Computed values

DFT-PBEsol predicts that tetragonal Cd4SnSe5 (space group I4/mmm) (with the lattice vectors of Cd4SnS5) has a density of states N(E) averaged over approximately E_F ± 0.2 eV of 0.184 states/eV per atom.

OFR2 gives hexagonal PbZnSe2 (space group P63mc) a direction-averaged hole mass m_h (harmonic mean) of 0.494 m₀.

DFT-r2SCAN gives rhombohedral MgHfN2 (space group R-3m) (under 2.5 GPa pressure) (remark: without LO-TO splitting) a highest-frequency Γ mode without LO–TO splitting of 676 1/cm.

DFT-PBEsol predicts that orthorhombic YZn2AlSi (space group Imm2) has a density of states N(E) averaged over approximately E_F ± 0.2 eV of 0.334 states/eV per atom, a Hill-averaged shear modulus G_H of 45.85 GPa, a Young's modulus (Voigt–Reuss–Hill average) of 118.3 GPa, a Drude ħω_p (rms average over x, y and z) of 3.436 eV, a ρ × λ (directional average) of 22.31 10⁻¹⁶ Ω m² and a Hill-averaged Poisson ratio of 0.291.

non-SCC DFTB (tight binding) gives coesite (silicon(IV) oxide) (space group C2/c) (biaxial ε_∥ = +1.2%, (100) plane) a volume per atom of 11.2 Å^3/atom. Measurements on unstrained SiO2 (C2/c) find a volume of 11.38 Å³/atom (diffraction).

DFT-PBEsol predicts that hexagonal HgInSe (space group P-6m2) has a ΔE_f of -0.21 eV per atom.

DFT-r2SCAN gives rhombohedral Mg2CdZn2S5 (space group R3m) a conduction-band effective mass of 0.22 m₀.

r²SCAN+D3(BJ)-ATM predicts that CsRb2TlCl4 (space group I4/mmm) has a computed electronic band gap of 4.27 eV.

DFT-r2SCAN predicts that K2NiF4-type Rb2MgF4 (space group I4/mmm) has a ΔE_f of -3.37 eV per atom.

DFT-r2SCAN predicts that orthorhombic Ti4N3 (space group Cmmm) (uniaxially strained by -2.25% along [010]) (remark: without LO-TO splitting) has a highest-frequency Γ mode without LO–TO splitting of 646 1/cm.

MS0 gives TiSnSe2Te2 (space group C2/m) (on the lattice of HfSnSe2Te2) a density of states N(E) averaged over approximately E_F ± 0.2 eV of 0.455 states/eV per atom.

DFT-r2SCAN gives monoclinic K3ScBr6 (space group C2/m) a ΔE_f of -2.09 eV per atom.